Simulation summary

1. Ti2CaTe5 in Cmcm: DFT-r2SCAN heat of formation -1.00 eV/atom
2. BeMgTe2 in Pmn2_1: r2SCAN+rVV10 magnetization M 0.00 μB/atom
3. ReRhP2 in C2/m: r2SCAN+rVV10 calculated energy gap 0.00 eV
4. In2YN3 in P6_3mc: DFT-r2SCAN crystal density 6.47 g/cm^3, energy relative to competing phases 59 meV per atom, E_coh 4.54 eV/atom, electronic density of states at the Fermi level N(E_F) 0.13 per eV per atom
5. Al2SiN3 in Pnnm: DFT-r2SCAN volume per atom 11.2 A^3/atom
6. Al3O4 in P-3m1: DFT-r2SCAN volume per atom 11.7 A^3/atom
7. Mn3Zr2Hf2 in P6/mmm: DFT-r2SCAN heat of formation -0.06 eV/atom
8. Zr6NS5O21F15 in P1: DFT-r2SCAN magnetization M 0.00 μB/atom
9. Cu2Li2O3 in Pnnm: DFT-r2SCAN heat of formation -1.28 eV/atom
10. Ni2P2O7 in C2/c: r2SCAN+U heat of formation -2.09 eV/atom
11. NiTl2GeO5 in P1: r2SCAN+U volume per atom 14.7 A^3/atom
12. V2O5 in P2_1/m: r2SCAN+U+rVV10 calculated smallest valence-to-conduction band separation at the same k-point 2.19 eV; vs lab value: V2O5 (Pmmn): smallest direct gap = 2.3 eV (powder, diffuse reflectance)